When LaSmTa2O8 (P21) is calculated with r²SCAN, the highest zone-centre vibrational wavenumber excluding the longitudinal-optical (LO) shift is 865 cm^-1, the Raman scattering efficiency of the strongest peak in the 120–400 cm⁻¹ range is 56.1 10⁻⁹ per cm and steradian, the area of the dominant Raman band in the 120–400 cm⁻¹ window normalised to the whole-spectrum area is 6 % and the total Raman dS/dΩ (non-LO modes, 120–400 cm⁻¹) is 402.0 10⁻⁹ per cm and steradian. When ErCuO2 (R-3m) is calculated with r2SCAN+U, the highest zone-centre vibrational wavenumber excluding the longitudinal-optical (LO) shift is 677 cm^-1, the relative contribution of the strongest band to the total infrared intensity is 63 %, the integrated intensity of the strongest infrared band is 1307 km/mol per formula unit, the volume-normalized sum of all IR mode intensities is 35.15 km/mol per Å³ and the position of the strongest IR band is 319 cm^-1. We ran r2SCAN+rVV10 on Si2OS3 (P-4n2) and found that its highest zone-centre vibrational wavenumber excluding the longitudinal-optical (LO) shift is 1106 cm^-1, its Raman shift of the strongest line from 120 to 400 cm⁻¹ is 391 cm^-1, its Raman scattering efficiency of the strongest peak in the 120–400 cm⁻¹ range is 496.4 10⁻⁹ per cm and steradian, its area of the dominant Raman band in the 120–400 cm⁻¹ window normalised to the whole-spectrum area is 39 % and its total Raman dS/dΩ (non-LO modes, 120–400 cm⁻¹) is 1072.4 10⁻⁹ per cm and steradian. When CuBe2Al4 (Cmcm) is calculated with r²SCAN, the highest zone-centre vibrational wavenumber excluding the longitudinal-optical (LO) shift is 518 cm^-1 and the lowest optic-mode frequency ω_opt,min is -50 cm^-1. We ran r2SCAN+rVV10 on CuC2N3 (Cmcm) and found that its highest zone-centre vibrational wavenumber excluding the longitudinal-optical (LO) shift is 2397 cm^-1, its Raman shift of the strongest line from 120 to 400 cm⁻¹ is 254 cm^-1, its Raman scattering efficiency of the strongest peak in the 120–400 cm⁻¹ range is 1863.9 10⁻⁹ per cm and steradian, its area of the dominant Raman band in the 120–400 cm⁻¹ window normalised to the whole-spectrum area is 26 % and its total Raman dS/dΩ (non-LO modes, 120–400 cm⁻¹) is 2121.6 10⁻⁹ per cm and steradian. When it is measured, the highest zone-centre phonon is 2294 cm⁻¹ (powder, Raman and infrared spectroscopy). When selenious anhydride (P41212) is calculated with r2SCAN+rVV10, the highest zone-centre vibrational wavenumber excluding the longitudinal-optical (LO) shift is 853 cm^-1. We ran r²SCAN on quartz (silicon(IV) oxide) (P3221) and found that its highest zone-centre vibrational wavenumber excluding the longitudinal-optical (LO) shift is 1164 cm^-1, its fraction of the full-spectrum IR intensity in the strongest line between 770 and 1250 cm⁻¹ is 47 %, its band strength A of the most intense infrared absorption within 770–1250 cm⁻¹ is 1153 km/mol per formula unit, its volume-normalized sum of IR mode intensities from 770 to 1250 cm⁻¹ is 51.02 km/mol per Å³ and its wavenumber of the most intense infrared band in the 770–1250 cm⁻¹ region is 1072 cm^-1. As measured, SiO2 (P3221) has a highest zone-centre phonon of 1157 cm⁻¹ (1.5 K, infrared reflectivity fit). When YCuGa6 (P4/mmm) is calculated with r²SCAN, the highest zone-centre vibrational wavenumber excluding the longitudinal-optical (LO) shift is 284 cm^-1 and the lowest optic-mode frequency ω_opt,min is -21 cm^-1.